Simulation summary

* PtCuAl in P-3m1: r²SCAN+SOC formation energy from the elements -0.7 eV per atom
* HfO8V3 in Immm, #71: PBEsol (remark: doubtful: the cell and its end members may not have kept one structure) formation energy referenced to the P42/mnm phases of VO2 and HfO2 60.85 meV atom⁻¹
* AgKO4Zn3 in Cm, #8: PBEsol formation energy from the elements -1.2 eV per atom
* Al6P2AsSb3 in P3m1, +3% biaxial strain in the (11-20) plane: r²SCAN lattice constant a 4.207 angstrom, cell length c 21.09 angstrom, crystal density 3.491 g/cc, average nearest-neighbour interatomic distance 2.524 angstrom, shortest As nearest-neighbour distance 2.524 angstrom, maximum first-shell bond length around arsenic 2.565 angstrom
* Ag2BeGeS4 in I-42m, #121: r²SCAN lowest zone-center optical phonon frequency (negative if imaginary) 48.83 cm^-1
* Rb2LiRhBr6 in P-3m1: AM05 average electronic part of the relative permittivity 3.668, directionally averaged long-wavelength refractive index 1.915
* Ga2O3 in R3m, #160, biaxially strained by -1% in the (0001) plane: B1WC computed lowest direct band-gap energy E_dir 3.593 eV; vs experiment: unstrained Ga2O3 (β, C2/m): smallest direct gap = 4.9 eV (ARPES)
* AuPd2SbSn2 in R-3m, #166: r²SCAN+SOC atomic volume 22 Å^3/atom
* BaZrN2 in P4/nmm: PBEsol formation energy from the elements -1.4 eV per atom
* ZrO2 in P42/nmc: PBEsol atomic volume 11 Å^3/atom; vs experiment: volume = 11.13 Å³/atom (diffraction)
* CoSiV in F-43m, #216: PBEsol lowest zone-center optical phonon frequency (negative if imaginary) 308.7 cm^-1, birefringence (n_e − n_o) 0.000
* S2V3 in I4/mmm, #139: r²SCAN+rVV10 formation energy from the elements -0.9 eV per atom